At the rev-vdW-DF2 level, Ti2WMoS10 (space group Pmn21) shows a volume per atom of 18.8 A^3/atom.

At the DFT-PBEsol level, Zr3Sn (space group Pm-3m) shows a volume per atom of 21.5 A^3/atom. In experiments on Zr3Sn (Pm-3n), the volume is 22.31 Å³/atom (diffraction).

At the DFT-PBEsol level, Cu2ZrTeI4 (space group I4) shows a volume per atom of 30.0 A^3/atom.

According to DFT-r2SCAN, Cu2GeTe2 (space group P-3m1) has a volume per atom of 22.0 A^3/atom.

According to DFT-r2SCAN, ordered inverse spinel dizinc titanate has a volume per atom of 10.8 A^3/atom. Measurements on Zn2TiO4 (P4122) find a volume of 10.81 Å³/atom (diffraction).

At the DFT-r2SCAN level, WOSCl6 (space group C2) shows a volume per atom of 26.7 A^3/atom.

At the DFT-r2SCAN level, Y3AsS2 (space group R-3m) shows a volume per atom of 22.9 A^3/atom.

According to DFT-r2SCAN, Mo2H3 (space group P-3m1) has a volume per atom of 7.7 A^3/atom.

According to r²SCAN+rVV10, KLaRhH6 (space group Pmmm) has a volume per atom of 11.9 A^3/atom.

According to DFT-r2SCAN, Hf6Co8Be15 (space group Fm-3m) has a volume per atom of 11.2 A^3/atom.

At the r²SCAN+rVV10 level, CaIrSi3 (space group I4mm) shows a volume per atom of 17.2 A^3/atom.

At the DFT-r2SCAN level, ordered Hf0.5Ti0.5O2 (space group P2/c) shows a volume per atom of 11.1 A^3/atom.

At the DFT-r2SCAN level, LuPt2 (space group Fd-3m) shows a volume per atom of 18.1 A^3/atom.

At the DFT-r2SCAN level, Ca2AuIn (space group P4/mmm) shows a volume per atom of 25.9 A^3/atom.

According to DFT-r2SCAN, chalcopyrite CuAlS2 (space group I-42d) has a volume per atom of 18.4 A^3/atom. In experiments on it, the volume is 18.57 Å³/atom (diffraction).

According to DFT-r2SCAN, Ca2Y5As5 (space group I4/mmm) has a volume per atom of 28.3 A^3/atom.